First-principles data

BaBiAsO₆ (space group P312, #149) was studied in BEEF-vdW (remark: without LO-TO splitting), where its highest-frequency Γ mode without LO–TO splitting equals 608 1/cm. Within PET-MAD-S 1.6+D3(BJ) (machine-learned potential), LiNbRhGa (space group F-43m) (remark: without LO-TO splitting) is found to have a highest-frequency Γ mode without LO–TO splitting of 406 1/cm. Within DFT (r2SCAN), BaSrNi₂Ru₂Ge₄ (space group C222, #21) (in the BaCaNi₂Ru₂Ge₄ lattice) (remark: without LO-TO splitting) is found to have a highest-frequency Γ mode without LO–TO splitting of 291 1/cm. Within hybrid DFT (HSE06), Ag2ZnSiS4 (space group Pc) (-1% uniaxial strain along [001]) (remark: without LO-TO splitting) is found to have a highest-frequency Γ mode without LO–TO splitting of 528 1/cm. Within DFT (PBEsol), Ti₃Mo₂Pt (space group P4/mmm, #123) (P = 4 GPa) (remark: without LO-TO splitting) is found to have a highest-frequency Γ mode without LO–TO splitting of 305 1/cm. Ti₄Pt (space group R-3m, #166) was studied in PET-OMat-S (machine-learned potential) (remark: without LO-TO splitting), where its highest-frequency Γ mode without LO–TO splitting equals 250 1/cm. Within DFT (PBEsol), Mg₃BN₃ (space group P6₃/mmc, #194) (-1% (0001) biaxial strain) (remark: without LO-TO splitting) is found to have a highest-frequency Γ mode without LO–TO splitting of 1820 1/cm. VFe₄AlSi₂ (space group R-3m, #166) (-0.75% (10-10) biaxial strain) was studied in HISS (remark: without LO-TO splitting), where its highest-frequency Γ mode without LO–TO splitting equals 437 1/cm. As measured, unstrained Nb2O5 (N, C2/m) has a highest zone-centre phonon of 995 cm⁻¹ (298 K). Within DFT (r2SCAN), R-Nb2O5 (space group C2/m) (-3% uniaxial strain along [001]) (remark: without LO-TO splitting) is found to have a highest-frequency Γ mode without LO–TO splitting of 817 1/cm. Cd3Zn2Se4Te (space group Cm) (at 4 GPa) was studied in DFT (PBEsol) (remark: without LO-TO splitting), where its highest-frequency Γ mode without LO–TO splitting equals 242 1/cm. NbV₂Ga₃ (space group C2/m, #12) was studied in PET-OMAD-S (machine-learned potential) (remark: without LO-TO splitting), where its highest-frequency Γ mode without LO–TO splitting equals 275 1/cm. Within CHGNet 0.3.0 (machine-learned potential), Hf₃ZrTi₂Au₃Cu₃ (space group Cmm2, #35) (remark: without LO-TO splitting) is found to have a highest-frequency Γ mode without LO–TO splitting of 186 1/cm. BaMgLi₂V₂O₈ (space group P-3, #147) was studied in r²SCAN+D3(BJ)-ATM (remark: without LO-TO splitting), where its highest-frequency Γ mode without LO–TO splitting equals 886 1/cm. SnSTe (space group I2₁2₁2₁, #24) (uniaxially strained by -2% along [100]) was studied in SevenNet-l3i5+D3(BJ) (machine-learned potential) (remark: doubtful: it relaxed to a cell whose proportions differ from the given one's by over 8%; without LO-TO splitting), where its highest-frequency Γ mode without LO–TO splitting equals 294 1/cm. Ga₃In₂As₄Sb (space group Cm, #8) was studied in SevenNet-0 (machine-learned potential) (remark: without LO-TO splitting), where its highest-frequency Γ mode without LO–TO splitting equals 214 1/cm. Experiment gives Cu2ZnSnS4 (I-4) a highest zone-centre phonon of 352 cm⁻¹ (single crystal, polarised Raman scattering). stannite-type Cu₂ZnSnS₄ was studied in optB88-vdW (remark: without LO-TO splitting), where its highest-frequency Γ mode without LO–TO splitting equals 315 1/cm. TiNiCuAl (space group F-43m, #216) (P = 8 GPa) was studied in DFT (PBEsol) (remark: without LO-TO splitting), where its highest-frequency Γ mode without LO–TO splitting equals 337 1/cm. Within DFT (r2SCAN), BaCdOSe (space group P6₃mc, #186) (+1.5% (0001) biaxial strain) (remark: without LO-TO splitting) is found to have a highest-frequency Γ mode without LO–TO splitting of 507 1/cm. MoB2 (space group Pmmn) was studied in DFT (PBEsol) (remark: without LO-TO splitting), where its highest-frequency Γ mode without LO–TO splitting equals 768 1/cm. Ti₂Pd₂Cu₂InAl (space group P-4m2, #115) was studied in PET-OMat-S (machine-learned potential) (remark: without LO-TO splitting), where its highest-frequency Γ mode without LO–TO splitting equals 286 1/cm. Within DFT (PBEsol), AgGaTe2 (space group I-42d) (remark: without LO-TO splitting) is found to have a highest-frequency Γ mode without LO–TO splitting of 200 1/cm. Experimentally, unstrained BAs (zinc blende, F-43m) has a highest zone-centre phonon of 698 cm⁻¹ (single crystal, 294 K, Raman spectroscopy). cubic BAs (+1% (110) biaxial strain) was studied in PET-OMat-S (machine-learned potential) (remark: without LO-TO splitting), where its highest-frequency Γ mode without LO–TO splitting equals 681 1/cm. Within DFT (PBEsol), Sr₃Ga₃Ge₂SbO₁₄ (space group P321, #150) (+1.5% (0001) biaxial strain) (remark: without LO-TO splitting) is found to have a highest-frequency Γ mode without LO–TO splitting of 791 1/cm. Within hybrid DFT (HSE06), HfNbIn (space group I4mm) (remark: without LO-TO splitting) is found to have a highest-frequency Γ mode without LO–TO splitting of 190 1/cm.